DFT results

Crystal & Space group & Functional & Atomic volume [Å³/atom] & experiment \\
\hline
InSbS$_{2}$ & R$\bar{3}$m, No. 166 & DFT-PBE & 25.5 & - \\
HfMn2 & P63/mmc & PET-MAD-S 1.6 (machine-learned potential) & 13.8 & volume 14.79 Å³/atom (diffraction) \\
Y$_{2}$GeO$_{5}$ (yttrium oxyorthogermanate) & C2/c, No. 15 & DFT-PBE & 14.6 & volume 14.09 Å³/atom (300 K, diffraction) \\
NaBeSb & P6$_{3}$/mmc, No. 194 & PBEsol+D3 & 21.9 & volume 23.10 Å³/atom (diffraction) \\
TlGa3AlN5 & R3m & DFT-PBEsol & 12.2 & - \\
Ga$_{5}$AlP$_{6}$ & P3m1, No. 156 & DFT-PBE & 20.9 & - \\
LuTlSe$_{2}$ & R$\bar{3}$m, No. 166 & PET-OMat-S (machine-learned potential) & 28.5 & - \\
InBAsSb & Pmm2, No. 25 & DFT-PBE & 23.2 & - \\